Within HSE06+D3(BJ), GaInTe3 (P21/m, No. 11) is found to have an atomic volume of 31.5 Å3/atom.

Within PET-OMat-S+D3(BJ) (machine-learned potential), LaAuSe2 (Pnnm) (-1.5% biaxial strain in the (010) plane) is found to have an atomic volume of 27.2 Å3/atom.

Within optB88-vdW, GaTaO4 (Cmmm) is found to have an atomic volume of 11.2 Å3/atom.

Within hybrid DFT (HSE06), chalcopyrite silver indium ditelluride (-2.4% equibiaxial strain in (100)) is found to have an atomic volume of 33.6 Å3/atom. Measurements on unstrained AgInTe2 (I-42d) find a volume of 33.02 Å³/atom (diffraction).

SSiY2 (C2/m, No. 12) was studied in DFT-PBEsol, where its atomic volume equals 22.2 Å3/atom.

HfMgZn (I4mm, No. 107) was studied in DFT (r2SCAN), where its atomic volume equals 18.9 Å3/atom.

Within SG4, dilithium peroxide (LiO) (P-6m2, No. 187) is found to have an atomic volume of 8.2 Å3/atom. Experiment gives LiO (P63/mmc) a volume of 8.47 Å³/atom (diffraction).

Within DFT-PBEsol, CaCo2Pb2Sc (P-3m1, No. 164) is found to have an atomic volume of 20.4 Å3/atom.

IrNiSi2 (Pmm2) was studied in r2SCAN+rVV10+SOC, where its atomic volume equals 12.4 Å3/atom.

Within SevenNet-0 (machine-learned potential), AlAs2Ga2InSb2 (Cm, No. 8) (uniaxial strain ∥ [001]: -3%) is found to have an atomic volume of 27.9 Å3/atom.

Ru3SiZr2 (P-3m1, No. 164) was studied in DFT-PBEsol, where its atomic volume equals 15.4 Å3/atom.

Cd3SnTe4 (I-42m, No. 121) was studied in DFT-PBEsol, where its atomic volume equals 36.8 Å3/atom.

CsRbLiRhBr6 (P3m1) (+1.5% biaxial strain in the (11-20) plane) was studied in DFT (r2SCAN), where its atomic volume equals 31.9 Å3/atom.

Within r2SCAN-L, AsB2Ga2P3 (Pm, No. 6) is found to have an atomic volume of 16.2 Å3/atom.

Ca3GeO (Imma) was studied in HSEsol+SOC, where its atomic volume equals 20.4 Å3/atom. In the lab, Ca3GeO (Pm-3m) shows a volume of 21.14 Å³/atom (diffraction).

Within DFT (r2SCAN), BaWAs3 (C2/m) (at 4.5 GPa) is found to have an atomic volume of 26.5 Å3/atom.

Ba2O7Ta2 (Imma, No. 74) was studied in SevenNet-l3i5 (machine-learned potential), where its atomic volume equals 15.3 Å3/atom.

AlAuScZn (F-43m, No. 216) was studied in PET-OMAD-S (machine-learned potential), where its atomic volume equals 16.5 Å3/atom.

Within r2SCAN+SOC, PtAg3 (Pm-3m) is found to have an atomic volume of 16.6 Å3/atom.

CuLuO2 (P63/mmc, No. 194) (-0.5% equibiaxial strain in (10-10)) was studied in optB88-vdW, where its atomic volume equals 14.8 Å3/atom.

Within r2SCAN+SOC, A15 AuZr3 is found to have an atomic volume of 20.8 Å3/atom. Experimentally, it has a volume of 20.64 Å³/atom (diffraction).

Within DFT (r2SCAN), CoMn2Zn (P4mm, No. 99) (at a pressure of 2.5 GPa) is found to have an atomic volume of 13.1 Å3/atom.

rhombohedral Bi (R-3m) (-0.8% biaxial strain in the (11-20) plane) was studied in DFT (LDA), where its atomic volume equals 33.5 Å3/atom. As measured, unstrained Bi (R-3m) has a volume of 35.07 Å³/atom (78 K, diffraction).

Within HSE03+SOC, Br2CsFSn (P21/m, No. 11) (at a pressure of 1.5 GPa) is found to have an atomic volume of 30.0 Å3/atom.